a learned potential, Reuss's bound at 300 K, on a structure that the potential relaxed and DFT didn't gives BN (Amm2, orthorhombic) a Reuss bulk modulus at 300 K from a machine-learning interatomic potential of 241.8 GPa. Measurements on BN (zinc blende, F-43m) find a bulk modulus of 400 GPa (Brillouin scattering).

DFT (r2SCAN) gives NaInTe2 (R-3m) a modulus of elasticity in shear of 19 GPa and an elastic modulus of 49 GPa.

DD-r²SCANH with spin-orbit coupling predicts that ThZrSe6 (Pm, monoclinic) has an offset of the lowest direct gap above the band gap computed with DD-r²SCANH of 0.14 eV.

r²SCAN+U gives Na2CuTiO4 (P-1, triclinic) a frequency of the lowest Γ-point optical mode of 107 1/cm.

DFT (r2SCAN) predicts that the (111) surface plane of ZrCr2 (I4_1/amd, tetragonal) has a specific surface energy of 2.1 J/m2.

optB86b-vdW predicts that GeP2 (P-3m1) has a crystallographic density Dx of 4.54 g/cm3, a decomposition energy ΔEd (compound minus competing phases) of 158 meV per atom and a Fermi-level density of states of 0.43 per eV per atom.

DFT (r2SCAN) gives LiPd2Be15 (P3m1, trigonal) a r2SCAN electron-phonon resistivity at 300 K in the lowest-resistivity direction, including any SOC correction of 16.04 μΩ·cm.

r²SCAN's bands fitted to HSE06's (with spin-orbit coupling) gives YAuTe2 (P-42_1m, tetragonal) (temperature: 600, bands: hse06, carriers: holes, doping: 19) a HSE06 band gap of the underlying bands, including spin–orbit coupling of 0.65 eV.

hybrid DFT (HSE06) gives Y4C7 (P21/c) a calculated band gap of 1.2 eV.

r²SCAN+rVV10 gives the (01-18) surface plane of MgSi2H2Br2 (R-3m, rhombohedral) a specific surface energy of 0.6 J/m2.

r²SCAN+rVV10 predicts that Cu2Be3Te4 (Pm, monoclinic) has a V/N of 21 Å³/atom.

r²SCAN+U+rVV10 with independent particles and r²SCAN+U+rVV10's gap, at long wavelengths predicts that TaVO4 (I41md) (gap: own, wavelength: 633, thickness: 200) has a zero-frequency IPA refractive index n(0) of 2.47 and an independent-particle birefringence Δn in the long-wavelength limit of 0.001.

r²SCAN+rVV10 predicts that CdGa2GeAs4 (I-4) has a V/N of 24 Å³/atom.

Ziman's formula (on r²SCAN's electron-phonon coupling, with PBEsol's spin-orbit correction) predicts that Pt3Zn2Te (I4/mmm, tetragonal) (spin-orbit: if heavy) has a d ln ρe-ph/dT at T = 300 K (r2SCAN, SOC-corrected where applicable) of 0.344 % per K.

DFT (r2SCAN) gives the (211) surface of TiW3N4 (Pm-3m) a specific surface energy of 0.2 J/m2.

r²SCAN+U predicts that Mg6Ni5O12 (P3_1, trigonal) has a modulus of elasticity in shear of 104 GPa and an elastic modulus of 259 GPa.

DFT-LDA predicts that the (011) surface plane of Pd3Se4 (C2/m, monoclinic) has a work function of 5.4 eV.

r²SCAN+U gives CsCuO (P-3m1, trigonal) a modulus of elasticity in shear of 10 GPa and an elastic modulus of 27 GPa.

rev-vdW-DF2 gives Pt3TeSe2 (P-3m1, trigonal) a calculated band gap of 0.0 eV.

DFT (r2SCAN) gives Sc2AlSi2 (Immm, orthorhombic) (spin-orbit: if heavy) a r2SCAN electron-phonon resistivity at 300 K in the lowest-resistivity direction, including any SOC correction of 12.54 μΩ·cm, a resistivity anisotropy ρ_max/ρ_min (r2SCAN, with any spin-orbit correction) of 2.75, a ρph(77 K) from Ziman's formula (r2SCAN, with any SOC correction) of 1.71 μΩ·cm, a d ln ρe-ph/dT at T = 300 K (r2SCAN, SOC-corrected where applicable) of 0.408 % per K, a Drude relaxation time at 300 K (r2SCAN, with any spin-orbit correction) of 13.3 fs and a Drude plasma energy at the r2SCAN level, with any correction for the spin-orbit interaction of 4.31 eV.

DFT (r2SCAN) predicts that Zr2O (P-31m, trigonal) has a bulk modulus B of 170 GPa.

DFT (r2SCAN) predicts that Li2MgMn3GeAs2 (Cmme, orthorhombic) has a bulk modulus B of 50 GPa.

DFT (r2SCAN) predicts that Mg2Cu3Ga (R-3m, rhombohedral) (spin-orbit: if heavy) has an electrical resistivity of a square nanowire 8 nm wide at 300 K (r2SCAN, with any SOC correction) of 17.5 μΩ·cm.

DFT (r2SCAN) gives the (10-11) surface plane of ordered Co2Sn3Te1.5S1.5 (R3, rhombohedral) (spin polarisation off) a specific surface energy of 0.7 J/m2.